La<sub>4</sub>SbTe<sub>3</sub> (space group C2/m, monoclinic); PET-MAD-S 1.6 (machine-learned potential); volume: 34.2 Å³ per atom
Ag<sub>2</sub>Cu<sub>7</sub> (space group P-31m, trigonal); PET-OMat-S (machine-learned potential); volume: 13.2 Å³ per atom
TiFeCuAl (space group F-43m, cubic); PET-OMat-S (machine-learned potential); volume: 13.1 Å³ per atom
SrGaSiH (space group P3m1); DFT (PBEsol); volume: 18.3 Å³ per atom [experiment: volume = 19.00 Å³/atom (diffraction)]
MgGaAlSeS<sub>2</sub>Te (space group P1, triclinic); DFT (PBEsol); volume: 25.0 Å³ per atom
Zr<sub>3</sub>CoBi (space group P2<sub>1</sub>/m, monoclinic); MACE-MPA-0 (machine-learned potential); volume: 21.4 Å³ per atom
BaSrSnS4 (space group P21/m); HSE06 hybrid DFT; volume: 28.9 Å³ per atom
CeTeF (space group P4/nmm); SevenNet-0 (machine-learned potential); volume: 23.3 Å³ per atom
Eu<sub>2</sub>Ca<sub>4</sub>Sn<sub>5</sub>Pb<sub>3</sub> (space group C2, monoclinic); MACE-MPA-0 (machine-learned potential); volume: 32.3 Å³ per atom
W<sub>3</sub>S<sub>7</sub>O<sub>2</sub> (space group Cmmm, orthorhombic); r2SCAN meta-GGA; volume: 24.7 Å³ per atom
AlBr<sub>3</sub> (space group C2/m, monoclinic); r2SCAN+D3(BJ); volume: 26.9 Å³ per atom [experiment: AlBr3 (P21/c): volume = 34.16 Å³/atom (293 K, diffraction)]
MgZnAg<sub>4</sub>Si<sub>2</sub>S<sub>8</sub> (space group Amm2, orthorhombic); PET-MAD-S 1.6 (machine-learned potential); volume: 21.2 Å³ per atom